First-principles data

compound & symmetry & system & theory & bulk modulus [GPa] & lab value \\
\hline
ordered CdS$_{0.5}$Te$_{0.5}$ & P3m1, no. 156 & - & PET-OMAD-S (machine-learned potential) & 47 & - \\
InBiSb$_2$Te$_6$ & Imm2, no. 44 & - & r²SCAN & 44 & - \\
rhombohedral TiBaO$_3$ & - & at a pressure of 8 GPa & PET-OMAD-S (machine-learned potential) & 162 & TiBaO3 (rhombohedral perovskite, R3m): bulk modulus 124 GPa (175 K, high-pressure neutron powder diffraction) \\
LaTlSTe & R3m, no. 160 & - & PET-MAD-S 1.6 (machine-learned potential) & 26 & - \\
BeRbP & P-6m2, no. 187 & - & HSE & 46 & - \\
CuPdBaSi & R3m, no. 160 & - & GGA-PBEsol & 67 & - \\
WVNbTi & F-43m, no. 216 & - & PET-OMAD-S (machine-learned potential) & 170 & - \\
MgSr$_2$Ba & Fm-3m, no. 225 & - & GGA-PBEsol & 14 & - \\